PET-MAD-S 1.6 (machine-learned potential) run on aluminum antimonide finished: highest zone-center phonon frequency of the computed cell = 331.8 cm-1
PBEsol run on monoclinic lanthanum scandate (C2/m) finished: average high-frequency dielectric constant = 4.132, n_avg (long-wavelength limit, mean over directions) = 2.033 [experimental value: LaScO3 (Pnma): refractive index 2.15 (film, ellipsometry at 400 nm)]
r2SCAN run on In2Al2N3P (Cm), (010) surface, 3.5 Å film finished: γ_surf = 0.92 J m⁻²
MACE-MPA-0+D3(BJ) (machine-learned potential) run on hexagonal AlGaIn2O6 (P-6m2), Zn(Ga) defect, 1/4 substitution finished: energy of substitution = 2.00 eV
PBEsol run on orthorhombic Cu2SrO3 (Cmmm), (100) face, 3.9 Å thick layer finished: VBM depth below vacuum = 4.52 eV
PBE run on tetragonal tin dioxide (I4/m) finished: V/N = 15.8 Å3/atom [experimental value: SnO2 (P42/mnm): volume 11.91 Å³/atom (diffraction)]
PBE+D3(BJ) run on monoclinic SnTiS4 (C2/m) finished: electronic DOS in a window of about ±0.4 eV centered on the Fermi energy = 0.205 states/eV per atom
PBEsol run on orthorhombic CuCoSi2 (Pmc21), Al(Co) defect, 1/8 substitution finished: energy of substitution = 2.53 eV
MACE-MPA-0 (machine-learned potential) run on NbSSe (P-6m2), neutral Nb vacancy (next to 6 Se), 24-atom cell, from the pure elements (remark: doubtful: it includes the strain energy of another functional's geometry) finished: E_form = 4.29 eV
HSE06@PBE run on Al4N3F3 (C2) finished: theoretical Eg = 4.26 eV
LDA run on trigonal ordered In0.5Ga0.5Se (P-3m1), 2D sheet, layer count 1 (remark: doubtful) finished: electron affinity = 4.60 eV
PBE run on wurtzite boron nitride, (11-20) face, 7.6 Å thick layer finished: VBM depth below vacuum = 6.62 eV
PET-OMat-S+D3(BJ) (machine-learned potential) run on orthorhombic ordered Mg0.5Zn0.5O (Pmc21), (010) face, 11.2 Å thick layer finished: γ_surf = 1.54 J m⁻²
r2SCAN+rVV10 run on rhombohedral Sn2SrAs2 (R-3m), neutral Sn(i) defect, +1.6% biaxial (0001) strain, 35-atom supercell, elemental reference states (remark: doubtful: it includes the strain energy of another functional's geometry) finished: E_form = 3.37 eV
PW91 run on scheelite-type barium tungstate, (001) face, 6.5 Å thick layer finished: theoretical Eg = 4.56 eV
PBEsol run on InGaAl2Se6 (R3) (remark: doubtful: the gap is so narrow that the bands may be crossed or inverted) finished: theoretical Eg = 0.12 eV
PBE run on triclinic Os4Al13 (P-1), neutral Os(Al) defect (site 5 of 7), calculated in a cell of 34 atoms finished: electronic DOS in a window of about ±0.4 eV centered on the Fermi energy = 0.261 states/eV per atom
LDA run on tetragonal CaBa2NSb (P4/mmm) finished: theoretical Eg = 0.00 eV
PBE run on monoclinic Zn2GeSiN4 (Pc), neutral v(Si) defect, calculated in a cell of 32 atoms (remark: doubtful: the moment doesn't fit the electron count, so bands are partly filled on this k-mesh) finished: net magnetic moment of the simulation cell (spin only) = 2.209 Bohr magnetons, maximum local spin moment = 0.705 Bohr magnetons
MACE-MPA-0 (machine-learned potential) run on orthorhombic Ni2Co3Y (Cmmm) finished: Debye temperature from elastic constants = 389.2 K
PBEsol run on GaAlInP3 (P3m1), (11-20) surface, 9.9 Å film finished: γ_surf = 0.79 J m⁻²
r2SCAN run on sinoite (disilicon dinitride oxide), (110) face, 4.7 Å thick layer finished: electron affinity = 3.05 eV
LDA run on cubic Ga3Te4 (Fd-3m) finished: electronic DOS in a window of about ±0.4 eV centered on the Fermi energy = 0.305 states/eV per atom, G_Hill = 11.39 GPa, E_VRH = 31.86 GPa, elastic constant C11 = 56.68 GPa, elastic constant C12 = 49.88 GPa, elastic constant C44 = 24.02 GPa
optB86b-vdW run on monoclinic yttrium niobate (P21), (100) face, 15.3 Å thick layer finished: VBM depth below vacuum = 6.96 eV